DFT results

## HfV2C2 [Immm]
r²SCAN-L results
volume per atom: 12.1 A^3/atom

## SbI5 [P-1], at 6 GPa
rev-vdW-DF2 results
volume per atom: 32.3 A^3/atom

## GeSi4C4Sn [Cm]
PET-MAD-S 1.6 (machine-learned potential) results
volume per atom: 13.0 A^3/atom

## Au3Cu [I4/mmm]
MS1 results
volume per atom: 15.6 A^3/atom
measured: Au3Cu (Pm-3m): volume 17.07 Å³/atom (diffraction)

## MgBeZn2O4 [I-42m]
rMS-RPBEl results
volume per atom: 10.7 A^3/atom

## SrCuMnGe2 [C2]
DFT-r2SCAN results
remark: not the ground state; doubtful
volume per atom: 19.5 A^3/atom

## LuN2 [Fm-3m]
DFT-r2SCAN results
volume per atom: 12.8 A^3/atom

## mu-Nb7Co6
PET-OMAD-S (machine-learned potential) results
volume per atom: 13.8 A^3/atom

## SrMnSb2 [P4/nmm], +1.5% biaxial strain in the (001) plane
PET-OMat-S (machine-learned potential) results
volume per atom: 28.2 A^3/atom

## rubidium hexafluororuthenate(V) [R-3m]
DFT-PBEsol results
volume per atom: 16.4 A^3/atom

## Ta3WS6 [R3], +0.8% uniaxial strain along [11-20]
DFT-r2SCAN results
volume per atom: 17.6 A^3/atom

## TiV3C3 [R3m], -1.5% biaxial strain in the (0001) plane
GFN1-xTB (tight binding) results
volume per atom: 9.6 A^3/atom